DFT results

CdZn5O6 [Cm], -1% uniaxial strain along [100] | DFT-PBE | directionally averaged hole effective mass (harmonic mean) 0.309 mₑ | E(ε) − E(0) 0.463 meV/atom | tension-positive uniaxial stress -1.008 GPa
WVS2Se2 [P3m1] | DFT (LDA) (remark: doubtful: it includes the strain energy of another functional's geometry) | formation energy from the elements -0.86 eV atom⁻¹
paraelectric hexagonal ScMnO3 | DFT-PBEsol | formation energy from the elements -2.66 eV atom⁻¹
Mn [Fm-3m] | PET-OMat-S (machine-learned potential) | G_VRH 60.38 GPa | Hill-averaged Young's modulus 142.9 GPa | elastic tensor component C11 96.46 GPa | elastic tensor component C12 64.67 GPa | elastic tensor component C44 134.4 GPa; vs measured: Mn (I-43m): shear modulus 76.49 GPa, Young's modulus 191 GPa (293 K, annealed)
TiO2 [P4_2/mnm], on the lattice of SnO2 | DFT-PBE (remark: doubtful) | G_VRH 65.81 GPa | Hill-averaged Young's modulus 152.8 GPa | elastic tensor component C11 118.2 GPa | elastic tensor component C12 9.64 GPa | elastic tensor component C13 77.42 GPa | elastic tensor component C33 222.5 GPa; vs measured: unstrained TiO2 (rutile, P42/mnm): shear modulus 110 GPa (298 K), Young's modulus 283 GPa (ceramic)
Al3As2Sb [P3m1] | SCAN | calculated band gap E_g 0.99 eV
Fe2Pt3Pd3 [P4mm], -2.25% biaxial strain in the (001) plane | DFT-PBE | lattice parameter along the a axis 3.809 Å | lattice parameter c 8.016 Å | crystal density 14.51 g/cm3 | average nearest-neighbor distance 2.694 Å | shortest Pd–neighbor distance in the first coordination shell 2.694 Å | longest center-to-vertex distance in the Pd coordination polyhedron 2.770 Å
LuYAl2O6 [R32], +0.5% biaxial strain in the (10-10) plane | DFT-PBEsol (remark: doubtful: the cells may differ in a second way, such as a distortion that only some of them made, so their differences needn't come from the stated change) | crystal density 6.864 g/cm3 | average nearest-neighbor distance 1.948 Å | shortest Al–neighbor distance in the first coordination shell 1.873 Å | longest center-to-vertex distance in the Al coordination polyhedron 1.903 Å | strain along the (10-10) plane normal -0.513 %
A15 V3Pt [Pm-3n], +1% uniaxial strain along [001] | PET-OMat-S (machine-learned potential) | E(ε) − E(0) 1.304 meV/atom | tension-positive uniaxial stress 3.000 GPa
WMoS4 [Pmma], at 4 GPa | optB88-vdW | calculated band gap E_g 0.53 eV; vs measured: WMoS4 (alloy, P63/mmc) at ambient pressure: band gap 1.4 eV (photoluminescence at ambient conditions)
InGa2Al3Sb6 [Pm] | revTPSS (remark: doubtful: it includes the strain energy of another functional's geometry) | formation energy from the elements -0.07 eV atom⁻¹
PdCuNiSn [F-43m], at 5 GPa | DFT-PBE | density of states N(E) averaged over approximately E_F ± 0.2 eV 0.500 states/eV per atom | average electron speed at the Fermi level 7.041 10⁵ m/s
Li4AgInGe2 [R-3m] | PET-OMat-S (machine-learned potential) | volume 16.3 Å^3/atom
wurtzite AlN [P63mc], -0.8% biaxial strain in the (10-10) plane | DFT-PBE | lowest zone-center optical phonon frequency (negative if imaginary) 235.4 1/cm | relative permittivity ε_r (electronic contribution, averaged over directions) 4.540; vs measured: unstrained AlN (P63mc): electronic permittivity 4.6
Co2Zn11 [I-43m] | AM05 (remark: doubtful) | density of states N(E) averaged over approximately E_F ± 0.4 eV 0.410 states/eV per atom
Sc2AlY3N6 [P2/m] | PET-OMat-S (machine-learned potential) | formation energy from the elements -1.62 eV atom⁻¹
TiPt2S2Se4, 2D form, +1% uniaxial strain along a shortest lattice vector | DFT-PBE (remark: doubtful) | electron affinity χ 4.91 eV
InV2CoH6 [Amm2] | PET-OMat-S (machine-learned potential) | lowest zone-center optical phonon frequency (negative if imaginary) -488.6 1/cm
Pd2Ni2GeSi3 [Pm], -1.5% biaxial strain in the (001) plane | WC | density of states N(E) averaged over approximately E_F ± 0.2 eV 0.304 states/eV per atom | E(ε) − E(0) 4.256 meV/atom | average in-plane stress (tensile positive) -3.305 GPa
Ti2V2Si3Ge [Pm], -2.4% uniaxial strain along [100] | DFT-r2SCAN | density of states N(E) averaged over approximately E_F ± 0.2 eV 0.633 states/eV per atom | E(ε) − E(0) 7.611 meV/atom | tension-positive uniaxial stress -7.088 GPa
PtSb2 [Pa-3], on the lattice of PtBi2 | DFT-PBEsol | lowest zone-center optical phonon frequency (negative if imaginary) 65.95 1/cm
Cd2MgSe3 [P3m1], +3% uniaxial strain along [1-100] | r2SCAN0 (remark: doubtful: it includes the strain energy of another functional's geometry) | E(ε) − E(0) 2.781 meV/atom
WMoSe4 [P-6m2], -1.6% biaxial strain in the (0001) plane | PBE+D3(BJ) | static dielectric constant κ 14.0
As8S9 [R-3m] | PBE+D3(BJ) | crystal density 4.345 g/cm3 | average nearest-neighbor distance 2.524 Å | lattice parameter along the a axis 3.623 Å | lattice parameter c 89.56 Å | d_avg (S site to first-shell neighbours) 2.673 Å; vs measured: As8S9 (alacranite, P2/c): density 3.43 g/cm³ (directly measured)
zinc-blende SiGe [F-43m] | DFT-PBEsol (remark: without LO-TO splitting) | maximum zone-center phonon frequency (no LO-TO splitting) 406 1/cm; vs measured: Si0.5Ge0.5 (diamond-type random alloy, Fd-3m): highest zone-centre phonon 490 cm⁻¹ (film, 300 K, Raman scattering)
ZrRuN2 [P3m1], at 10 GPa | DFT-PBEsol | volume 10.8 Å^3/atom
Na2O [Pnma] | PBE+D3(BJ) (remark: doubtful) | directionally averaged hole effective mass (harmonic mean) 1.054 mₑ
diamond-cubic Ge | DFT-PBE | bulk modulus 60 GPa; vs measured: bulk modulus 77.2 GPa (isothermal)
HfCoPt2Si4 [Pm], on the lattice of HfCoNi2Si4 | DFT-PBE | density of states N(E) averaged over approximately E_F ± 0.2 eV 0.391 states/eV per atom
CoNiSi4 [P4/mmm] | DFT-PBEsol | density of states N(E) averaged over approximately E_F ± 0.2 eV 0.197 states/eV per atom
Fe6GaAs [P-6m2], no spin | DFT-PBE | density of states N(E) averaged over approximately E_F ± 0.2 eV 2.489 states/eV per atom | total energy with respect to the ferromagnetically initialised solution 316.6 meV per Fe atom
KBa4Bi3O [I4/mcm] | DFT-PBE | formation energy from the elements -1.27 eV atom⁻¹